At the DFT-r2SCAN level, zinc-blende cobalt mononitride (3 GPa) shows a lattice parameter a of 4.199 angstrom, a ρ of 6.543 g cm⁻³, a mean nearest-neighbour (NN) spacing of 1.818 angstrom, a smallest first-neighbour distance of nitrogen of 1.818 angstrom, a longest N bond length in the first coordination shell of 1.818 angstrom and a relative volume change of -1.074 %. In experiments on CoN (zincblende, F-43m) at ambient pressure, a = 4.297 Å.

According to PET-OMat-S (machine-learned potential), KRbMg2Bi2 (#99) has a Voigt–Reuss–Hill shear modulus of 11.65 GPa, a Hill-averaged Young's modulus of 28.66 GPa, a second-order elastic constant C11 of 40.81 GPa, a second-order elastic constant C12 of 8.26 GPa, a second-order elastic constant C13 of 10.25 GPa and a second-order elastic constant C33 of 24.29 GPa.

At the DD-r2SCANH level, zinc-blende magnesium telluride (-3% (111) biaxial strain, out-of-plane dimension fixed) shows a calculated E_gap of 3.91 eV. Measurements on unstrained MgTe (F-43m) find a band gap of 3.6 eV.

According to DFT-r2SCAN, TiNi2Si (#194) has a DOS within ~0.2 eV of E_F of 0.650 states/eV per atom.

At the DFT-r2SCAN level, Ir5InAl4 (#123) shows a ρ of 13.93 g cm⁻³, a mean nearest-neighbour (NN) spacing of 2.595 angstrom, a lattice parameter a of 2.980 angstrom, a lattice parameter c of 15.88 angstrom and an average In-site bond length (14 nearest neighbors) of 2.975 angstrom.

According to MACE-MPA-0 (machine-learned potential), Ni2GeS4 (#121) has a K_0 of 41 GPa.

According to OFR2, SrMgPt2Ga4 (#38) has a DOS within ~0.2 eV of E_F of 0.325 states/eV per atom.

At the SevenNet-0 (machine-learned potential) level, Mg3NSb (#221) (+1.6% equibiaxial strain in (001)) shows a volume of 17.1 A^3/atom.

At the DFT-PBEsol level, CsRbS (P42/mmc) shows a static ε_r of 7.0.

According to DFT-PBEsol, TaPt (#63) (+3% (010) biaxial strain, out-of-plane dimension fixed) has a DOS within ~0.2 eV of E_F of 0.914 states/eV per atom, an average Fermi velocity of 3.250 10⁵ m/s, a strain energy of 47.62 meV per atom and an average in-plane stress (σ_xx + σ_yy)/2 (tensile > 0) of 14.41 GPa.

According to r2SCAN+D4, Mg4ZnSe5 (R3m) (at 3 GPa) has an average high-frequency dielectric constant of 4.640, a mean long-wavelength refractive index of 2.154 and an optical birefringence (extraordinary minus ordinary) of -0.030.

According to DFT-HSE06, MgZnTe2 (#115) (under uniaxial strain of +2.4% in the [001] direction, other dimensions fixed) has a calculated E_gap of 2.38 eV.

At the M05-2X level, HgMg3S2Te2 (#160) shows a calculated direct gap E_g,dir of 3.074 eV.

At the DFT (LDA) level, Hf2TiRh (#123) shows a DOS within ~0.2 eV of E_F of 1.217 states/eV per atom.

At the DFT-HSE06 level, SrLa2Ga3 (#123) (remark: without LO-TO splitting) shows an ω_max(Γ) of 135 cm⁻¹.

At the SCAN level, Ca3ZnO (#221) shows a DOS within ~0.2 eV of E_F of 0.582 states/eV per atom.

According to DFT-r2SCAN, Sr2AlO4 (#139) (remark: doubtful) has an ab-plane electron-phonon resistivity at 300 K of 94.07 micro-ohm cm, a phonon-limited electrical resistivity ρ_c at 300 K of 110.4 micro-ohm cm, an electron-phonon coupling strength λ of 0.468 and an electronic mean free path at T = 300 K of 2.499 nm.

At the HISS level, SrLa2Te2F4 (#139) shows a conduction-band effective mass of 0.37 m0.

According to WC, KLiMgTe2 (#119) has an orientationally averaged effective hole mass (harmonic average) of 0.657 m0.

At the optB88-vdW level, Zn3CdSn8 (Pm-3m) shows a volume of 26.8 A^3/atom.

At the DFT-r2SCAN level, WInO4 (Cmmm) (+3% biaxial strain in the (001) plane, other dimensions held) shows a DOS within ~0.2 eV of E_F of 0.186 states/eV per atom, a strain energy of 29.16 meV per atom and an average in-plane stress (σ_xx + σ_yy)/2 (tensile > 0) of 11.98 GPa.

According to optB88-vdW, Fe2CoIr6 (#162) (+4.5% equibiaxial strain in (0001)) has a total magnetic moment per atom of 0.82 μB/atom.

At the DFT-PBEsol level, Y2SSe2 (#71) (+3% (100) biaxial strain, out-of-plane dimension fixed) shows a strain energy of 17.41 meV per atom and an average in-plane stress (σ_xx + σ_yy)/2 (tensile > 0) of 3.296 GPa.

At the DFT-r2SCAN level, Sr3VAsO8 (#160) shows a ΔH_f of -2.83 eV atom⁻¹.